First-principles data

Co [Fm-3m]
functional: EAM (force field)
V/N: 11.2 Å3/atom
experimental value: volume 11.13 Å³/atom (291 K, diffraction)